Calculated properties

| formula | symmetry | method | volume per atom [A^3/atom] | experiment |
|---|---|---|---|---|
| O3-type NaCrS2 | R-3m | GGA-PBE | 18.1 | volume 17.67 Å³/atom (4 K, diffraction) |